Calculated properties

[PBE] CrV₄N₅ (Amm2): shear modulus of elasticity = 266.7 GPa, Young's modulus = 633 GPa
[PBE] Mn₂O₃Br (R3̄m): calculated density = 4.85 g/cm3, energy above the convex hull of competing phases = 104 meV atom⁻¹, cohesive energy per atom = 4.44 eV per atom, density of states at the Fermi level = 0.27 per eV per atom
[r2SCAN+rVV10] ZnMnSbF₇ (P1): highest magnetic moment on any atom = 4.16 μB, saturation magnetic polarisation J_s = 0.00 T, energy of the lowest non-ferromagnetic order relative to the ferromagnetic state = -1 meV per magnetic atom
[PBE] KF (Fm-3m): average volume per atom = 19.9 Å³/atom; vs lab value: volume 19.11 Å³/atom (diffraction)
[PBE] MgBeB (F-43m): B_0 = 95 GPa
[r2SCAN] Li₂CoGeO₄ (Pc): average volume per atom = 10.8 Å³/atom
[r2SCAN] NbMn₃B₄ (Pm): E_f = -0.47 eV per atom
[r2SCAN+U] AgCrF₅ (C2/c): computed E_g^dir = 0.73 eV
[r2SCAN+U] BeCo₂OF₄ (I4₁/amd): maximum altermagnetic spin splitting = 0.28 eV, average altermagnetic spin splitting = 0.033 eV, stabilization energy of the best altermagnetic state over the best non-altermagnetic state = 1.5 meV per magnetic atom
[PBE] ZnP2O6 (C2/c): average volume per atom = 12.1 Å³/atom; vs lab value: volume 11.31 Å³/atom (diffraction)
[r2SCAN] FeGe₂Te₃ (Cm): E_f = 0.06 eV per atom
[PBE] strontium dioxide (I4/mmm): net spin moment = 0.00 μB/atom
[r2SCAN] YbGa (Cmcm): calculated density = 8.39 g/cm3, energy above the convex hull of competing phases = 25 meV atom⁻¹, cohesive energy per atom = 3.03 eV per atom, density of states at the Fermi level = 1.16 per eV per atom
[r2SCAN] TaMnBe (Cmcm): average volume per atom = 12.7 Å³/atom
[r2SCAN] scandium monoselenide (P6₃/mmc): shear modulus of elasticity = 52 GPa, Young's modulus = 131 GPa
[r2SCAN+rVV10] CsReF₆ (P1̄) (remark: the magnetic order is undecided): net spin moment = 0.25 μB/atom
[r2SCAN] VRh₄Pt₄ (I4/mmm): net spin moment = 0.00 μB/atom
[r2SCANh] TiO2 (C2): computed E_g^dir = 4.29 eV, calculated density = 3.45 g/cm3, energy above the convex hull of competing phases = 75 meV atom⁻¹; vs lab value: TiO2 (anatase, I41/amd): smallest direct gap 3.5 eV; TiO2 (tetragonal): density 4.24 g/cm³ (X-ray)
[HSE06] cadmium phosphorus triselenide (R3̄): computed energy gap = 2.14 eV; vs lab value: band gap 2.28 eV (rhombohedral)
[DD-r2SCANH with spin-orbit coupling] zirconium(IV) oxide (P4₂/nmc): computed energy gap = 6.39 eV; vs lab value: band gap 5.8 eV (tetragonal)
[PBE] Ta₄RuB₄ (Immm): calculated density = 13.73 g/cm3, energy above the convex hull of competing phases = 21 meV atom⁻¹, cohesive energy per atom = 7.88 eV per atom, density of states at the Fermi level = 0.49 per eV per atom
[r2SCAN] CdAu(CN)₃ (P2₁/m): computed E_g^dir = 2.43 eV
[HSE06] Hg₃TeI₄ (P1): average volume per atom = 42.8 Å³/atom
[PBE] NbSn2 (Fddd): net spin moment = 0.00 μB/atom
[r2SCAN] Ti₆Ni₈Be₁₅ (Fm3̄m): E_f = -0.41 eV per atom
[r2SCAN] BaReN₂ (P4/mmm): calculated density = 8.65 g/cm3, cohesive energy per atom = 5.36 eV per atom, density of states at the Fermi level = 0.37 per eV per atom
[r2SCAN+U+rVV10] CsMn₄Cl₉ (I4₁/a): average volume per atom = 24.7 Å³/atom
[r2SCAN] CsInO₂ (C2/c): calculated density = 4.69 g/cm3, energy above the convex hull of competing phases = 122 meV atom⁻¹, cohesive energy per atom = 3.75 eV per atom
[r2SCAN] ZnIn₃AsS₄ (P1): average volume per atom = 25.7 Å³/atom
[r2SCAN+U] rutile iron difluoride: FM stabilisation energy with both spin configurations on a common structure = -19.4 meV per magnetic atom, change in E_AFM − E_FM per 1% volume expansion = 0.82 meV per magnetic atom, relative volume difference between parallel and antiparallel spin alignments (parallel minus antiparallel) = 0.33 %, ferromagnetic moment size normalised to that in the antiparallel configuration = 1.00, fraction of the energy advantage of antiparallel over parallel spins lost on a 1% increase in volume = 4.2 %, energy of the ferromagnetic state relative to the antiferromagnetic state at the same geometry = 19 meV per magnetic atom
[r2SCAN] D1a WNi₄: calculated density = 12.24 g/cm3, energy above the convex hull of competing phases = -7 meV atom⁻¹, cohesive energy per atom = 5.38 eV per atom, density of states at the Fermi level = 0.87 per eV per atom
[PBE] Nb₅C₄ (P3̄m1), non-spin-polarized: average volume per atom = 12.3 Å³/atom